Calculated properties

At the r²SCAN+rVV10 level, ThAuAl (P6̄2m) shows an energy of formation of -0.7 eV/atom.
According to r²SCAN+rVV10, BiInGeO₆ (P312) has an energy of formation of -1.5 eV/atom.
According to PBE, CsY2Te3 (P-3m1) has an energy of formation of -1.4 eV/atom.
At the LDA level, CaBe2Ge2-type NdNi₂As₂ shows an energy of formation of -0.9 eV/atom.
According to r²SCAN+rVV10, ThTi2O6 (C2/m) has an energy of formation of -3.7 eV/atom. When ThTi2O6 (C2/m) is measured, the formation enthalpy is -3097 kJ/mol (298 K, oxide melt drop solution calorimetry).
At the r²SCAN+rVV10 level, HfNbS (P4/nmm) shows an energy of formation of -1.1 eV/atom.
According to r²SCAN+rVV10, Cs₃GaI₄ (R3m) (spin polarisation off) has an energy of formation of -1.4 eV/atom.
At the r²SCAN+rVV10 level, Hf₂Sb (C2/m) shows an energy of formation of -0.4 eV/atom.
At the r²SCAN+rVV10 level, MnIBr (P222₁) shows an energy of formation of -1.0 eV/atom.
At the r2SCAN level, Y₂O₂Se (P3̄m1) shows an energy of formation of -3.4 eV/atom.
According to r2SCAN, Tl3AsSe4 (R3m) has an energy of formation of -0.3 eV/atom.
According to r2SCAN, ThAgAu₂ (Fm3̄m) has an energy of formation of -0.5 eV/atom.